DFT results

formula, symmetry, system, method, remark, result, experimental value
lead nickel vanadate (PbNi2V2O8), R-3, -, PBE+U, -, largest local magnetic moment (spin contribution) 1.770 μ_B, -
Mn2SeTe, P-4m2, -, DFT (r2SCAN), not the ground state, largest local magnetic moment (spin contribution) 4.455 μ_B, -
ScCrWO6, P321, -, DFT (r2SCAN), -, largest local magnetic moment (spin contribution) 2.880 μ_B, -
K4MgFe3F12, Cmmm, -, DFT (r2SCAN), -, largest local magnetic moment (spin contribution) 3.720 μ_B, -
HfTaTi2O8, Cmmm, -, WC, -, largest local magnetic moment (spin contribution) 0.336 μ_B, -
Ti2Cl3I3, Amm2, "+1% uniaxial deformation along [100], cell otherwise fixed", PBE+D3(BJ), -, largest local magnetic moment (spin contribution) 0.136 μ_B; E(ε) − E(0) 0.225 meV/atom; stress along the uniaxial loading direction (positive for tension) 0.569 GPa, -
TaVO4, Cmmm, keeping the TaNbO4 lattice, DFT-PBE, doubtful, largest local magnetic moment (spin contribution) 1.711 μ_B, -
LiLa2FeO6, R-3, under biaxial strain of -1.2% in the (0001) plane, hybrid DFT (HSE06), -, largest local magnetic moment (spin contribution) 2.575 μ_B, -
Co4Ga2O7, P63/mmc, -, PBE+U, -, largest local magnetic moment (spin contribution) 2.670 μ_B, -
VCrCl6, -, "atomically thin sheet, uniaxial strain of -0.5% in the sheet plane, transverse to the shortest primitive vector", DFT-PBEsol, -, largest local magnetic moment (spin contribution) 2.860 μ_B, -
LiNiGaCl6, P-31c, -, DFT-PBEsol, not the ground state, largest local magnetic moment (spin contribution) 1.428 μ_B, -
spinel cadmium chromium sulfide, Fd-3m, under biaxial strain of -1% in the (001) plane, DFT-PBE, -, largest local magnetic moment (spin contribution) 2.710 μ_B; E(ε) − E(0) 1.197 meV/atom; mean in-plane stress (negative in compression) -0.984 GPa, "unstrained CdCr2S4 (normal cubic spinel, Fd-3m): ordered moment 3 μB (single crystal, for Cr, 2 K, SQUID magnetometry)"
VCo4Si10, I4/mmm, -, DFT-PBE, doubtful, largest local magnetic moment (spin contribution) 0.598 μ_B, -
AlTiO3, P3m1, -, MS2, -, largest local magnetic moment (spin contribution) 0.838 μ_B, -
Cu2NiSe3, P-6m2, P = 3 GPa, hybrid DFT (HSE06), "doubtful: the run may have ended in a false, metastable or unconverged electronic or spin state", largest local magnetic moment (spin contribution) 1.088 μ_B, -
triclinic nickel metavanadate, -, +2% axial strain in the [001] direction, BLYP, -, largest local magnetic moment (spin contribution) 1.410 μ_B, -
CuCrS2, R3m, -, PBEsol+U, -, largest local magnetic moment (spin contribution) 3.144 μ_B, "ordered moment 2.37 μB (for Cr, by neutron diffraction)"
SrFe2As2O8, R-3, -, PBE+U, -, largest local magnetic moment (spin contribution) 3.780 μ_B, -
Ba3FeIr2O9, P63/mmc, -, PBE+U, -, largest local magnetic moment (spin contribution) 4.210 μ_B, -
potassium tetrafluorocuprate(II) (K2CuF4), I4/mmm, -, DFT (r2SCAN), not the ground state, largest local magnetic moment (spin contribution) 0.736 μ_B, -
strontium manganite (SrMnO3), I4/mcm, -, RPBE, -, largest local magnetic moment (spin contribution) 2.466 μ_B, "SrMnO3 (cubic perovskite, Pm-3m): ordered moment 2.6 μB (for Mn)"
manganese sulfide (MnS), P63/mmc, -, WC, -, largest local magnetic moment (spin contribution) 3.911 μ_B, "MnS (α, Fm-3m): ordered moment 5 μB (for Mn, low temperature, neutron diffraction)"
VFeP2S6, C2, at 1 GPa, DFT (r2SCAN), -, largest local magnetic moment (spin contribution) 3.263 μ_B, -
V3O5F, Pc, -, PBE+U, -, largest local magnetic moment (spin contribution) 1.880 μ_B, -
H2MnO2, C2/m, "+2% uniaxial deformation along [100], cell otherwise fixed", rev-vdW-DF2, -, largest local magnetic moment (spin contribution) 4.472 μ_B; E(ε) − E(0) 0.794 meV/atom; stress along the uniaxial loading direction (positive for tension) 2.239 GPa, "unstrained H2MnO2 (trigonal, P-3m1): ordered moment 4.9 μB (for Mn, 4.2 K)"
lithium iridate (Li2IrO3), C2/m, -, HSE06@PBE, -, largest local magnetic moment (spin contribution) 0.552 μ_B, "Li2IrO3 (Fddd): ordered moment 0.47 μB (for Ir, for a moment that rotates on an ellipse, at 5.6 K, by neutron diffraction, on a powder)"
BaMnS3, P63/mmc, ↑↓↑↓ spin stacking of (0001) planes, DFT-PBE, -, largest local magnetic moment (spin contribution) 2.723 μ_B; ΔE vs. FM start -65.56 meV per Mn atom, -
Cd2V2O7, C2/m, -, DFT (r2SCAN), -, largest local magnetic moment (spin contribution) 0.000 μ_B, -
BaCo2AsPO8, R3, -, DFT-PBE, -, largest local magnetic moment (spin contribution) 2.587 μ_B, -
CsVS2O6, Cc, -, PBE+U, -, largest local magnetic moment (spin contribution) 1.900 μ_B, -
BaCuB2O5, C2, under biaxial strain of +4.5% in the (001) plane, SCAN, -, largest local magnetic moment (spin contribution) 0.691 μ_B, -
VAl3O6, R3, "(0001) biaxial strain, ε∥ = +2%, ε⊥ = 0", DFT-PBE, -, largest local magnetic moment (spin contribution) 1.836 μ_B; mean in-plane stress (negative in compression) 10.38 GPa, -